Computed values

compound; symmetry; system; theory; remark; result; experimental value
HfTi2CN2; P3m1; on the lattice of HfZr2CN2; r2SCAN; -; "⟨d_NN⟩ 2.276 Å; ⟨d_NN⟩ (Ti site, 6-fold coordination) 2.289 Å"; -
C5Ge4Si5; Cm; -1.2% uniaxial strain parallel to [100]; r2SCAN; -; mean atomic volume 13.6 Å3/atom; -
HfN8Ti7; P2/m; -; GFN1-xTB (tight binding); -; mean atomic volume 9.2 Å3/atom; -
Cd5SSe7Zn3; R3m; -; PBEsol; -; electron effective mass m* 0.07 m0; -
MnSe; F-43m; spins ferromagnetic; r2SCAN; -; largest single-site spin moment (m_max) 4.489 μB; -
pyrochlore yttrium hafnate; -; (001) in-plane biaxial strain of -2%; PBEsol; -; calculated energy band gap 2.97 eV; -
La2Mn3AuSi4; P-4m2; -; LDA; -; formation energy -0.53 eV/atom; -
Al2AsP; P3m1; under an applied pressure of 0.5 GPa; PBE+D3(BJ); -; calculated energy band gap 1.71 eV; -
Ge3Pt7Si5V; Pm; -; PET-OMat-S (machine-learned potential); -; formation energy -0.54 eV/atom; -
SnGeSiN4; Pm; -1.5% biaxial strain in the (100) plane; PBE; -; "longest Si bond length in the first coordination shell 1.825 Å; out-of-plane strain normal to (100) 1.101 %"; -
MoSeTe; P3m1; -1.5% biaxial strain in the (0001) plane; PBE+D3(BJ); -; calculated minimum direct band gap 0.696 eV; -
zinc indium selenide (ZnIn2Se4); I-42m; using the CdIn2Se4 cell parameters; PBE+D3(BJ); -; calculated energy band gap 0.78 eV; ZnIn2Se4 (I-42m): band gap = 1.86 eV (film, 10 K, optical absorption)
C6Fe3Lu4; R-3m; -; PBE; -; mean atomic volume 13.5 Å3/atom; -
BiCr3Na2O8; R-3m; -; r2SCAN; -; net magnetization 0.00 Bohr magnetons per atom; -
BiK2O6Ta; P4/mmm; -; LDA; -; formation energy -2.22 eV/atom; -
GaMgN4ScSn; Pm; -; r2SCAN; without LO-TO splitting; highest Γ-point phonon frequency 691 cm⁻¹; -
N2NbZr; P4/mmm; -; PBEsol; without LO-TO splitting; highest Γ-point phonon frequency 535 cm⁻¹; -
HfSnTe8Zr2; Cm; -; rev-vdW-DF2; doubtful: it includes the strain energy of another functional's geometry; formation energy -0.67 eV/atom; -
CrKO3Sb; Imm2; -; PBEsol; -; net magnetization 0.47 Bohr magnetons per atom; -
Hf2O8TiZr; R3m; under an applied pressure of 4 GPa; PET-OMAD-S (machine-learned potential); -; mean atomic volume 10.1 Å3/atom; -
AlIn2N5Y2; R-3m; (0001) in-plane biaxial strain of +2%; PBEsol; -; out-of-plane strain normal to (0001) -1.127 %; -
moschelite (mercurous iodide); -; -; r2SCAN+D3(BJ); without LO-TO splitting; highest Γ-point phonon frequency 185 cm⁻¹; highest zone-centre phonon = 194 cm⁻¹ (Raman and infrared spectroscopy)
GeSb2Se2Te2; -; isolated sheet; RPBE; doubtful: it includes the strain energy of another functional's geometry; formation energy -0.12 eV/atom; -
α′-CoFe; -; -3% uniaxial strain parallel to [110]; PBEsol; -; calculated energy band gap 0.00 eV; unstrained CoFe (phase not stated): band gap = 0 eV (metallic, no gap)